DFT results

Formula, Space group, System, Method, Remark, Result, measured
NbWSe4, Cm, -, HSE06 hybrid DFT, -, calculated E_gap 0.0 eV, -
MoSiGe, P3_212, -, PET-MAD-S 1.6 (machine-learned potential), -, volume 14 Å^3/atom, -
Fe3Al2Ge, P-3m1, -, DFT (PBEsol), -, crystallographic density D_x 7.154 g/cc; mean nearest-neighbour distance 2.435 Å; unit cell dimension a 4.007 Å; unit-cell parameter c 4.911 Å; mean distance d_avg of the 8 nearest atoms from the Ge site 2.441 Å, -
ZrCdAg2, I-4m2, -, HSE12s, -, density of states within about 0.2 eV of the Fermi energy 0.348 states/eV per atom; average electron speed at the Fermi level 5.757 10⁵ m/s, -
MgHg2ZnTe4, P-4m2, -, PET-OMat-S (machine-learned potential), -, heat of formation -0.4 eV/atom, -
GdScO3, Pnma, -3% uniaxial strain along [001], HISS, -, lowest zone-center optical phonon frequency (negative if imaginary) 89.25 1/cm, -
InAsS3, C2/m, -, optB88-vdW, doubtful: it includes the strain energy of another functional's geometry, heat of formation -0.4 eV/atom, -
Ta2Ru3IrAl2, P4mm, -, rSCAN, -, density of states within about 0.2 eV of the Fermi energy 0.484 states/eV per atom, -
HfZrMoRh, P4mm, at 9 GPa, HSE06 hybrid DFT, without LO-TO splitting, ω_max(Γ) 234 1/cm, -
CaGeO3 perovskite, Pnma, -2.25% biaxial strain in the (100) plane, G0W0+BSE, -, index of refraction n at a wavelength of 589 nm accounting for electron-hole attraction 1.933, -
ScZrN, P-6m2, -, r2SCAN meta-GGA, -, unit cell dimension a 3.189 Å; unit-cell parameter c 10.85 Å; crystallographic density D_x 5.221 g/cc; mean nearest-neighbour distance 2.368 Å, -
Sn3PbSSe2Te, Pmm2, -, PET-OMat-S (machine-learned potential), -, heat of formation -0.4 eV/atom, -
Au2HgTe2, Pmmn, -, PET-OMat-S (machine-learned potential), -, volume 26 Å^3/atom, -
pyrite-type PtP2, Pa-3, -, MACE-MPA-0 (machine-learned potential), -, volume 16 Å^3/atom, volume 15.40 Å³/atom (diffraction)
L12 Ni3Ge, -, -3% biaxial strain in the (111) plane, DFT (PBEsol), without LO-TO splitting, ω_max(Γ) 343 1/cm, -
RuCo2NiSi8, P4/mmm, +2% biaxial strain in the (001) plane, DFT (PBEsol), doubtful, E(ε) − E(0) 3.267 meV/atom, -